Computed values

We ran RPBE on luberoite (Pt5Se4) and found that its volume is 19.6 Å3/atom. As measured, Pt5Se4 (P21/c) has a volume of 18.35 Å³/atom (diffraction).

We ran SCAN on perovskite KMgF3 (space group Pm-3m) and found that its volume is 12.4 Å3/atom. Experimentally, it has a volume of 12.70 Å³/atom (diffraction).